{"formula": "Cu3Ir", "sg": "Cmmm, orthorhombic", "xc": "MACE-MPA-0 (machine-learned potential)", "remark": "without LO-TO splitting", "ω_max(Γ) [cm-1]": 232}
{"formula": "antiperovskite SnCa3O", "sg": "Pm-3m, cubic", "xc": "GGA-PBEsol", "remark": "without LO-TO splitting", "ω_max(Γ) [cm-1]": 298}
{"formula": "NbZrHf2O8", "sg": "Pmm2, orthorhombic", "xc": "MACE-MPA-0 (machine-learned potential)", "remark": "without LO-TO splitting", "ω_max(Γ) [cm-1]": 672}
{"formula": "MoS2", "case": "atomically thin sheet", "xc": "GGA-PBEsol", "remark": "without LO-TO splitting", "ω_max(Γ) [cm-1]": 473}
{"formula": "rutile SnO2", "case": "-0.8% biaxial strain in the (001) plane", "xc": "MACE-MPA-0 (machine-learned potential)", "remark": "without LO-TO splitting", "ω_max(Γ) [cm-1]": 720, "measured": "unstrained SnO2 (rutile, P42/mnm): highest zone-centre phonon = 776 cm⁻¹ (B2g Raman)"}
{"formula": "NiCu3", "sg": "I4/mmm", "xc": "EAM (force field)", "remark": "without LO-TO splitting", "ω_max(Γ) [cm-1]": 289}
{"formula": "MoSSe", "sg": "P-6m2, hexagonal", "case": "-0.8% uniaxial strain along [1-100]", "xc": "CHGNet 0.3.0+D3(BJ) (machine-learned potential)", "remark": "without LO-TO splitting", "ω_max(Γ) [cm-1]": 413, "measured": "MoSSe (P3m1): highest zone-centre phonon = 442 cm⁻¹ (film, 1 layer, 10 K, Raman)"}
{"formula": "B20 CoSi", "xc": "GGA-PBE", "remark": "without LO-TO splitting", "ω_max(Γ) [cm-1]": 421, "measured": "highest zone-centre phonon = 423.4 cm⁻¹ (B20 cubic, single crystal, 40 K, inelastic neutron scattering)"}
{"formula": "LiMn2O3", "sg": "C2/c", "xc": "MACE-MPA-0 (machine-learned potential)", "remark": "not the ground state; without LO-TO splitting", "ω_max(Γ) [cm-1]": 459}
{"formula": "Ge3Si5", "sg": "Amm2", "case": "-2.4% uniaxial strain along [010], other dimensions held", "xc": "Tersoff (force field)", "remark": "without LO-TO splitting", "ω_max(Γ) [cm-1]": 522}
{"formula": "Ag2HN", "sg": "R3m, rhombohedral", "xc": "PET-MAD-S 1.6 (machine-learned potential)", "remark": "without LO-TO splitting", "ω_max(Γ) [cm-1]": 3237}
{"formula": "Cs2SnBr6", "sg": "Fm-3m", "case": "on the lattice of Cs2SnI6", "xc": "DFT-LDA", "remark": "without LO-TO splitting", "ω_max(Γ) [cm-1]": 205}